## Ga<sub>7</sub>AlP<sub>8</sub> (Cm, no. 8)
HSE06 results
unit-cell edge length a: 13.01 Å
lattice parameter b: 3.854 Å
c-axis length: 13.35 Å
conventional-cell β: 99.85 °

## Ni<sub>3</sub>ZnO<sub>7</sub> (R-3, no. 148)
HSE06 results
unit-cell edge length a: 7.331 Å
c-axis length: 14.31 Å

## SbTeI (C2/m)
r2SCAN+D3(BJ) results
unit-cell edge length a: 13.86 Å
lattice parameter b: 4.257 Å
c-axis length: 9.382 Å
experiment: a = 13.698, b = 4.229, c = 9.191 Å (monoclinic, single crystal, single-crystal XRD, on the paper's own axes)

## TaWS<sub>2</sub>Te<sub>2</sub> (P-6m2, no. 187), Bi<sub>Te</sub>, 1 in 8
r2SCAN+D3(BJ) results
unit-cell edge length a: 3.394 Å
c-axis length: 13.22 Å
average of the 3 shortest interatomic distances from the doping site: 2.912 Å
ΔV/V (per-atom volumes): -0.676 %

## PtTe (R-3m, no. 166), Ge<sub>Te</sub>, 1 in 14
r2SCAN+D3(BJ) results
unit-cell edge length a: 3.960 Å
c-axis length: 20.10 Å
average of the 3 shortest interatomic distances from the doping site: 2.398 Å
ΔV/V (per-atom volumes): -0.191 %

## AgInSnTe<sub>4</sub> (I-4, no. 82), Pb<sub>Sn</sub>, 1 in 5
r2SCAN results
unit-cell edge length a: 6.321 Å
c-axis length: 12.39 Å
average of the 4 shortest interatomic distances from the doping site: 2.894 Å
ΔV/V (per-atom volumes): 0.402 %

## coulsonite (FeV<sub>2</sub>O<sub>4</sub>), Ti<sub>V</sub>, 1 in 8
PBEsol results
unit-cell edge length a: 8.303 Å
average of the 6 shortest interatomic distances from the doping site: 2.011 Å
ΔV/V (per-atom volumes): 0.470 %

## Ca2Co4Ge3P (P4mm), Ni substituting for Co (next to 2 Ge and 2 P), 25% Ni
r2SCAN results
unit-cell edge length a: 3.930 Å
c-axis length: 10.09 Å
average of the 4 shortest interatomic distances from the doping site: 2.296 Å
ΔV/V (per-atom volumes): 0.550 %

## Cu<sub>3</sub>AsS<sub>4</sub> (P-43m, no. 215), Na<sub>As</sub>, 1 in 4
r2SCAN results
unit-cell edge length a: 5.289 Å
average of the 4 shortest interatomic distances from the doping site: 2.630 Å
ΔV/V (per-atom volumes): 1.909 %

## RbKPtTe<sub>2</sub> (Imm2, no. 44), Na<sub>Rb</sub>, 1 in 8
HSE06 results
unit-cell edge length a: 3.998 Å
lattice parameter b: 8.059 Å
c-axis length: 10.54 Å
average of the 17 shortest interatomic distances from the doping site: 4.042 Å
ΔV/V (per-atom volumes): -1.246 %

## MgSn<sub>3</sub>O<sub>4</sub>, 2D form
HSE06 results
unit-cell edge length a: 10.79 Å
lattice parameter b: 10.80 Å
distance between the outermost atomic planes: 2.408 Å

## Mo3VS6Se2 (P-6m2), Ta substituting for Mo (site 2 of 2), 1 in 9
r2SCAN+rVV10 results
unit-cell edge length a: 3.223 Å
c-axis length: 24.93 Å
average of the 6 shortest interatomic distances from the doping site: 2.441 Å
ΔV/V (per-atom volumes): 0.384 %

## L21 YAg<sub>2</sub>In
r2SCAN results
unit-cell edge length a: 6.953 Å
ρ<sub>calc</sub>: 8.290 g/cm³
average nearest-neighbor distance: 3.011 Å
shortest interatomic distance d<sub>min</sub>: 3.011 Å
experiment: a = 6.914 Å (diffraction)

## Ca<sub>4</sub>IrO<sub>6</sub> (R-3c, no. 167), Si<sub>O</sub>, 1 in 24
r2SCAN results
unit-cell edge length a: 9.219 Å
c-axis length: 11.45 Å
mean distance between the dopant and the closest atom: 1.671 Å
ΔV/V (per-atom volumes): 2.607 %

## Cu<sub>2</sub>CdSiSSe<sub>3</sub> (Cm, no. 8), Te<sub>S</sub>, 1 in 4
r2SCAN results
unit-cell edge length a: 8.072 Å
lattice parameter b: 8.082 Å
c-axis length: 6.739 Å
average of the 3 shortest interatomic distances from the doping site: 2.518 Å
ΔV/V (per-atom volumes): 2.491 %

## Mn<sub>7</sub>Co (Fm-3m, no. 225)
PBEsol results
unit-cell edge length a: 6.898 Å

## In<sub>4</sub>PAs<sub>2</sub>Sb (P1, no. 1)
r2SCAN results
unit-cell edge length a: 4.356 Å
lattice parameter b: 7.562 Å
c-axis length: 7.567 Å

## MnSn<sub>2</sub> (I4/mcm, no. 140), Nb<sub>Mn</sub>, 1 in 8
r2SCAN results
unit-cell edge length a: 6.789 Å
c-axis length: 5.569 Å
average of the 10 shortest interatomic distances from the doping site: 2.890 Å
ΔV/V (per-atom volumes): -0.164 %

## CuMnVO<sub>4</sub> (Cmcm, no. 63), Ti<sub>V</sub>, 1 in 4
r2SCAN results
remark: not the ground state
unit-cell edge length a: 5.810 Å
lattice parameter b: 8.604 Å
c-axis length: 6.379 Å
average of the 4 shortest interatomic distances from the doping site: 1.834 Å
ΔV/V (per-atom volumes): -0.372 %

## SrZrSe<sub>3</sub> (Pnma, no. 62), As<sub>Se</sub> (next to 3 Zr), 1 in 24
r2SCAN results
unit-cell edge length a: 8.950 Å
lattice parameter b: 3.990 Å
c-axis length: 14.63 Å
average of the 3 shortest interatomic distances from the doping site: 2.673 Å
ΔV/V (per-atom volumes): -0.452 %

## C15 ZrCo<sub>2</sub> (Fd-3m, no. 227), La<sub>Zr</sub>, 1 in 8
r2SCAN results
unit-cell edge length a: 6.887 Å
average of the 16 shortest interatomic distances from the doping site: 2.955 Å
ΔV/V (per-atom volumes): 2.052 %

## CdZn3O4 (P-43m)
r2SCAN results
unit-cell edge length a: 4.692 Å

## Ba2BiTaO6 (R-3), Ni substituting for Ta, 1 in 4
r2SCAN results
unit-cell edge length a: 6.001 Å
c-axis length: 14.63 Å
average of the 6 shortest interatomic distances from the doping site: 1.995 Å
ΔV/V (per-atom volumes): -3.596 %

## Mg<sub>2</sub>LaAg (F-43m, no. 216), Y<sub>La</sub>, 1 in 8
r2SCAN results
unit-cell edge length a: 7.296 Å
average of the 8 shortest interatomic distances from the doping site: 3.080 Å
ΔV/V (per-atom volumes): -1.080 %